Task: estimate the LMBJ result for C₆H₄F₈N₂O₆ (P-1) (under 1 GPa).
Answer: calculated band-gap energy 6.38 eV

Q: What does evGW0@r²SCAN give for ZrAs₂O₆F₂ (P-3m1) (uniaxially strained by -2.4% along [0001])?
A: The calculated band-gap energy is 7.25 eV.

Task: estimate the HSE06+D3(BJ) result for ordered Hf₀.₇₅Ti₀.₂₅SSe (P-3m1) (ε_biax = +1.5% in the (0001) plane, all other strains zero).
Answer: calculated band-gap energy 0.69 eV

Q: What does HSE06 give for YbAs (Fm-3m)?
A: The calculated band-gap energy is 0.00 eV.
As measured, it has a band gap of 0 eV (a metal, no gap).

Task: estimate the PBEsol result for Zr₃IrCoNiAl₃ (P-6) ((0001) in-plane biaxial strain of +3.6%).
Answer: density of states within about 0.2 eV of the Fermi energy 0.516 states/eV per atom and ⟨σ_∥⟩ (tension positive) 4.160 GPa

Task: estimate the rSCAN result for Lu₂O₃ (R-3c).
Answer: calculated band-gap energy 4.60 eV
Measurements on Lu2O3 (cubic, Ia-3) find a band gap of 5.8 eV.

Task: estimate the GLLB-SC result for ordered In₀.₁₂₅Ga₀.₃₇₅Al₀.₅N (P3m1) (under 12 GPa).
Answer: average electron effective mass 0.40 m0

Task: estimate the HSE12+SOC result for AgSnBi (P-43m).
Answer: calculated band-gap energy 0.00 eV

Task: estimate the DD-r²SCANH result for C₃H₁₂AlN (R3m).
Answer: calculated minimum vertical band gap 9.107 eV

Q: What does HSEsol give for Na₃ReO₄ (Imm2) (remark: doubtful)?
A: The average electron effective mass is 4.74 m0.

Q: What does vdW-DF2 give for B2 PuSe?
A: The formation energy from the elements is -1.48 eV/atom.

Q: What does HSE06 give for NbCu2Al (P4/mmm)?
A: The compression modulus is 147 GPa.

Q: What does PBEsol give for CsCl-type BaO (Pm-3m)?
A: The average electron effective mass is 0.44 m0.
As measured, BaO (phase not stated) has an electron mass of 0.59 m_e (600 K, Hall mobility).

Q: What does HSE06+BSE give for KBa₂O₆Br (R-3) (in the unit cell of KBa₂O₆I)?
A: The binding energy of the lowest zero-momentum exciton is 1.798 eV.

Task: estimate the HSE06 result for PdPtNi2Si4 (P1) (P1 order with 33% unlike pairs) (remark: doubtful: it includes the strain energy of another functional's geometry).
Answer: formation energy from the elements -0.62 eV/atom

Task: estimate the MACE-MPA-0 (machine-learned potential) result for Au₂Mn (I4/mmm).
Answer: atomic volume 17.3 A^3/atom

Q: What does r2SCAN give for Y₃AsOS₂ (C2/m)?
A: The atomic volume is 21.6 A^3/atom.

Task: estimate the LAK result for Bi₂InS₄Cl (C2/m) (remark: doubtful: it includes the strain energy of another functional's geometry).
Answer: formation energy from the elements -0.72 eV/atom

Task: estimate the HSE06 result for Na₃Ba₃Sb₂Bi (P-62m).
Answer: average electron effective mass 0.15 m0

Task: estimate the HSE06 result for ordered In₀.₂₅Al₀.₇₅P₀.₅As₀.₅ (Cmm2).
Answer: calculated band-gap energy 1.99 eV

Task: estimate the PBEsol result for Li2SrO2 (P-3m1).
Answer: theoretical density 3.735 g/cc, average nearest-neighbor distance 2.037 Å, length of lattice vector a 3.488 Å, lattice constant c 5.634 Å and avg. NN distance at the Li site (7 neighbors) 2.196 Å

Q: What does OFR2 give for Hf₄WSe₆Te₄ (P3m1) (remark: doubtful: it includes the strain energy of another functional's geometry)?
A: The formation energy from the elements is -0.98 eV/atom.

Q: What does HSE06 give for KVCl₆ (F-43m) (uniaxially strained by +1% along [111])?
A: The calculated minimum vertical band gap is 2.010 eV, the strain energy per atom is 0.035 meV/atom and the uniaxial tensile stress (negative in compression) is 0.062 GPa.

Task: estimate the r2SCAN result for La₆CuPdAl₆Si₄ (P-62m).
Answer: density of states within about 0.4 eV of the Fermi energy 0.467 states/eV per atom

Task: estimate the LDA result for oxammite (C₂H₁₀N₂O₅) (remark: doubtful: it includes the strain energy of another functional's geometry).
Answer: formation energy from the elements -1.08 eV/atom

Task: estimate the MACE-MPA-0 (machine-learned potential) result for AgCu2AsSe3S (Cm).
Answer: compression modulus 52 GPa

Task: estimate the HSE06 result for BaH₄O₂Br₂ (C2/m).
Answer: calculated minimum vertical band gap 6.091 eV

Q: What does optB88-vdW give for CsGeO₆Cl (P312) (uniaxially strained by -1.6% along [11-20])?
A: The average electron effective mass is 0.67 m0.

Q: What does r2SCAN give for ScTi2InN (P4/mmm)?
A: The compression modulus is 143 GPa.

Task: estimate the evGW0@r²SCAN result for Sr₂ScIn₃O₈ (R-3m).
Answer: calculated band-gap energy 3.83 eV

Task: estimate the GW (G₀W₀@PBEsol) result for Bi₄Ge₃O₁₂ (I4/mmm).
Answer: calculated band-gap energy 2.31 eV
Experimentally, Bi4Ge3O12 (eulytite, I-43d) has a band gap of 4.1 eV (298 K, approximate).

Q: What does PBEsol give for Pb₃HgTe₄ (P4/mmm)?
A: The atomic volume is 31.7 A^3/atom.